Computed values

Q: What does r²SCAN give for ScNi$_2$Ga (Fm$\bar{3}$m, No. 225)?
A: The lattice constant a is 5.987 Å.
In experiments on it, a = 6.025 Å (diffraction).